DFT results

When Ta2WNb2 in I4mm is calculated with PBEsol, the DOS near E_F (about ±0.2 eV) is 1.113 states/eV per atom, the arithmetic mean of the Voigt and Reuss shear moduli is 52.06 GPa, the E_Hill is 144.5 GPa, the C11 is 305.2 GPa, the C12 is 175.0 GPa and the C13 is 168.3 GPa.
When Ga4AlNSb4 in R3m is calculated with SevenNet-0 (machine-learned potential), the ΔH_f is 0.03 eV atom⁻¹.
When HfO2 in P42/nmc (+1% uniaxial strain along [110]) is calculated with r2SCAN, the energy relative to the unstrained structure is 1.575 meV/atom and the uniaxial tensile stress (negative in compression) is 4.556 GPa.
When MoIr5 in Cmmm (at a pressure of 16 GPa) is calculated with HSE06, the DOS near E_F (about ±0.2 eV) is 0.479 states/eV per atom.
When Sc2GeTe in R-3m is calculated with PET-OMat-S (machine-learned potential) (remark: without LO-TO splitting), the maximum zone-center phonon frequency (no LO-TO splitting) is 243 cm-1.
When Sc3IrIn2Al3 in P-62m is calculated with PBEsol, the electrical resistivity at 300 K is 25.7 μΩ-cm.
We ran LDA on Zr2Se in P-3m1 and found that its atomic volume is 20.8 Å³ per atom. When Zr2Se (Pnnm) is measured, the volume is 19.98 Å³/atom (diffraction).
When HfGa2Al3 in P-4m2 is calculated with SevenNet-0 (machine-learned potential), the lowest zone-center optical phonon frequency (negative if imaginary) is 61.47 cm-1.
We ran HSE06+D3(BJ) on Ta4Se3S5 in P3m1 and found that its ΔH_f is -1.12 eV atom⁻¹.
When BaMgO2 in P4/nmm is calculated with EV93 (remark: doubtful), the directionally averaged hole effective mass (harmonic mean) is 1.565 m₀.
We ran r2SCAN on BaGa2Te4 in P4/nbm and found that its lowest zone-center optical phonon frequency (negative if imaginary) is 31.29 cm-1, its κ_l,avg (300 K) is 1.742 W/m-K, its κ_L (⊥ c, 300 K) is 1.234 W/m-K, its phonon thermal conductivity along the c-axis at 300 K is 2.760 W/m-K and its orientation-averaged phonon thermal conductivity at 300 K for isotopically pure material is 1.768 W/m-K.
We ran WC on CdCo3O4 in R-3m (remark: not the ground state) and found that its net magnetic moment μ is 1.11 μB/atom.
We ran SCAN+rVV10 on Be2Si2P3Sb in C2 and found that its atomic volume is 18.2 Å³ per atom.
When Sc2O2Se in P-3m1 is calculated with AM05, the lowest zone-center optical phonon frequency (negative if imaginary) is 147.5 cm-1.
We ran PBEsol on GdIr3Pt2 in Cmmm and found that its calculated bandgap energy is 0.00 eV.
We ran M05 on InAlB2N4 in Pm (at the lattice parameters of GaAlB2N4) and found that its calculated direct gap E_g,dir is 4.998 eV.